Computed values

PBE+D3(BJ) run on InGaAl₂Se₆ (P3̄m1) finished: N(E) within ~0.2 eV of E_F = 0.363 states/eV per atom
PBEsol run on α-quartz SiO2 (P3121), -1.2% biaxial strain in the (0001) plane finished: cell volume per atom = 12.6 Å³/atom; vs expt.: unstrained SiO2 (P3221): volume 12.55 Å³/atom (diffraction)
PBEsol run on HfMoN₂ (P6̄m2) (remark: doubtful: it includes the strain energy of another functional's geometry) finished: formation energy from the elements = -1.07 eV atom⁻¹
GFN1-xTB (tight binding) run on BAs (P6₃/mmc), biaxially strained by -1% in the (0001) plane finished: strain energy E_s = 6.213 meV per atom, mean biaxial stress (tension positive) = -6.010 GPa
PBE run on RuCo4Si10 (I4/mmm), +1% biaxial strain in the (001) plane finished: unit-cell parameter a = 3.814 angstrom, c-axis length = 27.50 angstrom, ρ_calc = 5.127 g/cm^3, ⟨d_NN⟩ = 2.331 angstrom, smallest first-neighbour distance of silicon = 2.317 angstrom, longest Si–neighbour distance in the first coordination sphere = 2.697 angstrom
HSEsol run on Sc₃TiO₆ (P6̄2m) finished: calculated band gap E_g = 0.00 eV
PBE run on KMgAs (P4/nmm), biaxially strained by +3% in the (100) plane finished: lowest ω_opt(Γ) (< 0 if imaginary) = 90.83 cm-1
PBEsol run on Na₃Sb (Pmm2), uniaxial strain ∥ [010]: +1.6% finished: strain energy E_s = 0.727 meV per atom, uniaxial stress σ (positive in tension) = 0.582 GPa
PET-OMat-S (machine-learned potential) run on Co₃Ni₅B₄ (Amm2), -3% biaxial strain in (001), no Poisson relaxation finished: strain energy E_s = 31.47 meV per atom, mean biaxial stress (tension positive) = -21.04 GPa
PBE run on BiInO₃ (Pnma), biaxially strained by +3% in the (001) plane finished: unit-cell parameter a = 6.279 angstrom, b lattice parameter = 8.465 angstrom, c-axis length = 5.526 angstrom, ρ_calc = 8.408 g/cm^3, ⟨d_NN⟩ = 2.212 angstrom, smallest first-neighbour distance of bismuth = 2.201 angstrom; vs expt.: BiInO3 (Pnma): a = 5.955, b = 8.386, c = 5.602 Å (diffraction, on the paper's own axes)
PBEsol run on CaMgS₂ (P4/mmm) finished: bulk modulus K = 68 GPa
PBEsol run on CaTl₂Si₂ (P4mm), biaxially strained by -0.5% in the (110) plane finished: lattice strain Δd/d_0 of the (110) planes = 0.308 %
r2SCAN+D3(BJ) run on Ga₂SeS (P6₃mc) finished: cell volume per atom = 23.0 Å³/atom
PBEsol run on TaCo₃ (R3̄m), +2.4% biaxial strain in (0001), no Poisson relaxation finished: ⟨d_NN⟩ = 2.491 angstrom, smallest first-neighbour distance of tantalum = 2.561 angstrom, longest Ta–neighbour distance in the first coordination sphere = 2.609 angstrom
PBEsol run on Pb₂ZrSnO₆ (P4/mmm) finished: cell volume per atom = 13.9 Å³/atom
SevenNet-l3i5 (machine-learned potential) run on MgZnO2 (C2) finished: formation energy from the elements = -2.00 eV atom⁻¹
GLLB-SC run on W₂Mo₂S₃Se₅ (P3m1), biaxially strained by -3% in the (0001) plane finished: average electron effective mass = 0.48 m0
MACE-MPA-0 (machine-learned potential) run on FePdPt₂ (Pmmm), +0.75% [010]/[100] shear strain finished: strain energy E_s = 0.299 meV per atom, shear stress component = 0.857 GPa
PBEsol run on SnSiGe₂ (I4̄2d), biaxially strained by -3% in the (001) plane finished: unit-cell parameter a = 5.649 angstrom, c-axis length = 11.85 angstrom, ρ_calc = 5.133 g/cm^3, ⟨d_NN⟩ = 2.436 angstrom, smallest first-neighbour distance of tin = 2.602 angstrom, longest Sn–neighbour distance in the first coordination sphere = 2.602 angstrom
PBEsol run on TiO (P6₃/mmc) (remark: doubtful) finished: N(E) within ~0.2 eV of E_F = 0.182 states/eV per atom
PBEsol run on cubic BaTiO₃ finished: cell volume per atom = 12.8 Å³/atom; vs expt.: volume 13.14 Å³/atom (298 K, diffraction)
PET-MAD-S 1.6 (machine-learned potential) run on o-Ni₄B₃, biaxially strained by -1% in the (001) plane finished: cell volume per atom = 8.1 Å³/atom; vs expt.: unstrained Ni4B3 (Pnma): volume 8.36 Å³/atom (diffraction)
PBEsol run on SrLa₃As₃S (P6̄m2) finished: cell volume per atom = 32.9 Å³/atom
r²SCAN run on SnS (Fm3̄m), lattice fixed to that of SnSe finished: bulk modulus K = 36 GPa; vs expt.: unstrained SnS (gamma): bulk modulus 86 GPa